Task: estimate the r2SCAN result for CaGeF6 [Fm-3m].
Answer: volume 16.5 Å³/atom

Task: estimate the r2SCAN result for silver sesquioxide [Fdd2].
Answer: volume 12.5 Å³/atom
In experiments on Ag2O3 (Fdd2), the volume is 12.36 Å³/atom (diffraction).

Q: What does r²SCAN+rVV10 give for Cr2PoO6 [C2/c]?
A: The volume is 11.2 Å³/atom.

Q: What does PBE give for carborundum [P-6m2]?
A: The volume is 21.4 Å³/atom.
Experimentally, SiC (R3m) has a volume of 10.35 Å³/atom (diffraction).